1. AgCr2Te4 (space group Fd-3m): r2SCAN site magnetic moment (max.) 3.13 Bohr magnetons, magnetization 0.35 T, absolute spin polarisation at the Fermi level 24 %, energy of the lowest non-ferromagnetic order relative to the ferromagnetic state 34 meV per magnetic atom
2. schafarzikite-type MgSb2O4: AMSET without the carriers' screening of phonons (r²SCAN's bands fitted to HSE06's, with spin-orbit coupling) relative contribution of polar optical phonons to electron scattering in the pure crystal at 900 K 94 %, thermoelectric power factor (PF) anisotropy ratio, best/worst axis, with electron doping optimised for the best axis (AMSET, T = 900 K) 10.9, AMSET power factor at 900 K and optimal electron doping along the most favourable axis 9.8 μW/(cm K²), n-type electrical conductivity from AMSET at a carrier density of 10¹⁹ cm⁻³ and T = 900 K 3 S/cm, μe (n = 10¹⁹ cm⁻³, 900 K, AMSET) 2 cm²/Vs
3. BiInO4 (space group Cmmm): HSE06 heat of formation -1.09 eV per atom
4. Na2In2GeS6 (space group Cc): r2SCAN volume per atom 25.7 Å³ per atom; vs measured: volume 25.07 Å³/atom (293 K, diffraction)